Computed values

compound  symmetry  method  mean atomic volume [Å³/atom]  measured
Bi₂O₃  Pbca  PBEsol  17.7  Bi2O3 (P-421c): volume 16.88 Å³/atom (diffraction)
CaCo₂GeO₆  R-3  r²SCAN+rVV10  11.3  -
Y₂VO₄(AsO₄)  I-4m2  r2SCAN  13.2  -
La₄MgAl₂SiO₁₂  R-3  r2SCAN  11.0  -
SrLa₂Nb₂WO₁₂  C2/c  r2SCAN  14.3  -
BeSi₆C₆  P-3m1  HSE06  10.8  -
Be₃CrN₄  P-43m  r2SCAN  8.1  -
AlBO₃  C2/m  r2SCAN  7.5  AlBO3 (R-3c): volume 7.91 Å³/atom (diffraction)
Sc₂Ga₅O₁₀  R-3m  PBEsol  11.3  -
AsTe₂  P2₁/c  r²SCAN+D4  31.7  -
Cs₃As₆P  P4₁  r²SCAN+rVV10  37.0  -
chalcopyrite CuGaTe2  I-42d  r²SCAN+rVV10  26.9  -
MgP₄Te  P2₁  r²SCAN+rVV10  25.1  -
ZrTaB₄  P6/mmm  r2SCAN  9.7  -
Al₆TeO₁₂  P-1  HSE06  9.2  -
Fe₄Ge  R-3m  r2SCAN  12.0  -
CsPrCoS3  Cmcm  r²SCAN+rVV10  28.3  -
AgBi₃  Imm2  r²SCAN+rVV10  28.8  -
BaMgCdSb₂  Pnma  rev-vdW-DF2  31.5  -
CaBeGe  P63/mmc  PBEsol  18.8  -
Pt₇Ga  Fm-3m  r2SCAN  15.1  -
SrPd₂Al₂  I4/mmm  PBEsol  20.1  -
CaTiO3  Pbcm  r2SCAN  11.2  CaTiO3 (Pnma): volume 11.17 Å³/atom (diffraction)
Al₄V₂O₁₁  R32  r²SCAN+D4  10.7  -
Pd₂Au₂H  I4/mmm  r2SCAN  13.4  -
Bi₉Te  R3m  r²SCAN+rVV10  34.8  -
monoclinic TlInS₂  -  r²SCAN+rVV10  27.0  TlInS2 (P63/mmc): volume 23.43 Å³/atom (diffraction)
TmYO₂BrCl  P3m1  r²SCAN+D4  19.7  -
ordered InSe₀.₂₅S₀.₇₅  Cc  r²SCAN+rVV10  25.0  -
ordered WSe₀.₈S₁.₂  R3m  r²SCAN+D4  19.2  -
YMnCo₄  I-4m2  r2SCAN  14.0  -
Cs4Mg3Br4Cl6  Cmce  r2SCAN  32.7  -